Computed values

formula, space group, system, measured, method, remark, result
Mn4Ni9Cd8, P4/m, -, -, r²SCAN, -, total magnetic moment per atom 0.93 μB per atom
gallium vanadate, Immm, -, -, r²SCAN, -, calculated E_g (direct) 2.69 eV
AuGa15As15I, Pm, -, -, r2SCANh, -, volume per atom 23.3 A^3/atom
NiAs-type magnesium telluride, -, -, MgTe (phase not stated): band gap = 3.49 eV, DD-RSH-CAM, -, calculated fundamental gap at the DD-RSH-CAM level 1.68 eV
InTa2Se4, Pmm2, -, -, r2SCAN+rVV10, -, total magnetic moment per atom 0.00 μB per atom
RaNbO3, P63/mmc, -, -, r2SCAN+rVV10, -, ρ 7.64 g/cm³
BaCdSe2, Pnma, -, -, r2SCAN+rVV10, -, compression modulus 41 GPa
Co2VGa, Fm-3m, -, -, r²SCAN, -, mean E_vac for a set of vacancies 1.71 eV
KMgBi, P63/mmc, -, "KMgBi (P4/nmm): band gap = 0.02 eV (single crystal, 5.2 K, scanning tunnelling spectroscopy)", HSE, -, calculated E_g (direct) 0.67 eV; calculated SOC-corrected band gap 0.00 eV
La2Cu2Ti3O10, Cmce, -, -, HSE, -, calculated bandgap energy 2.00 eV
MgSb2O5, P-1, -, -, r²SCAN, -, G-modulus 19 GPa; E 46 GPa
Ru2Ir2Cu, P-3m1, -, -, r²SCAN, -, G-modulus 158 GPa; E 405 GPa
CaPt3Ti4O12 (100), Im-3, -, -, r²SCAN, -, surface energy 1.98 J m-2
Cu3AuI4, P-43m, (310) surface, -, r2SCAN+rVV10, perhaps lowered by a distortion, surface energy 0.21 J m-2
Mg3Hf4NbN8, P-4m2, -, -, r²SCAN, -, G-modulus 176 GPa; E 423 GPa
copper titanate, P-1, -, -, r2SCAN+U, -, compression modulus 143 GPa
KSc4S6, P2/m, no spin, -, r²SCAN, -, ρ 2.69 g/cm³; E_coh per atom 5.28 eV/atom; DOS at the Fermi level 0.292 per eV per atom
RbGa6Ge, P-3m1, -, -, r2SCAN+rVV10, -, ρ 4.68 g/cm³; E_coh per atom 2.96 eV/atom; DOS at the Fermi level 0.191 per eV per atom
TiSi6(BH4)4F24, I222, -, -, r2SCAN+rVV10, -, total magnetic moment per atom 0.00 μB per atom
Mn2W3N5, P-6m2, -, -, r²SCAN, -, maximum local magnetic moment 3.79 Bohr magnetons; volume magnetization μ_0M 0.00 T; abs(P(E_F)) 0.00 %; min(E_non-FM) − E_FM -230 meV per magnetic atom
Sr4AgO6, P-1, -, -, r²SCAN, -, total magnetic moment per atom 0.00 μB per atom
Sb5Se5S2, C2/m, -, -, r2SCAN+rVV10, -, total magnetic moment per atom 0.00 μB per atom
Sc2RuSi2, P4/mbm, -, -, GGA-PBEsol, -, volume per atom 16.1 A^3/atom
Mo3Ge2Si4, Fmmm, (001) surface, -, r²SCAN, -, work function Φ 4.48 eV
sodium gallate, R-3m, H_i defect, -, the study of a defect in HSE06 (with r2SCAN+rVV10's lattice and size correction), -, HSE06 formation energy of H_i⁺ at the VBM (H2 gas reference) -1.24 eV
Ca2ZnGeO5, Pnma, -, -, GGA-PBEsol, -, compression modulus 93 GPa
CaB2O4, Pbcn, -, -, HSE, -, calculated E_g (direct) 7.38 eV
Li3PtAl, R3m, -, -, r²SCAN, -, calculated bandgap energy 0.00 eV
Zr4Cu4In3Sn, P-43m, H_i defect, -, r²SCAN, -, binding energy of a single interstitial H atom -0.54 eV; effective volume of one added hydrogen atom 1.8 Å³; change in the cell's net magnetic moment due to a single hydrogen interstitial 0.00 Bohr magnetons
TaNb (111), Cmmm, -, -, r²SCAN, -, surface energy 2.38 J m-2
La2Sn2O7, Fd-3m, -, -, HSE, -, total magnetic moment per atom 0.00 μB per atom
Hf10C6As5 (0001), P-6m2, -, -, r²SCAN, -, work function Φ 5.18 eV